compound & symmetry & theory & result & expt. \\
\hline
MoAl5 & P6322 & DFT-PBE & ρ 4.129 g/cc; average nearest-neighbour interatomic distance 2.756 angstrom; a-axis lattice constant 4.912 angstrom; lattice parameter c 8.885 angstrom; average distance from the Mo site to its 12 nearest neighbors 2.794 angstrom & a = 4.912, c = 8.86 Å (diffraction); MoAl5 (phase not stated): density = 3.981 g/cm³ (X-ray) \\
Ga$_{2}$AlAs$_{3}$ & P3m1 & PET-MAD-S 1.6 (machine-learned potential) & single-crystal elastic constant C44 35.30 GPa & - \\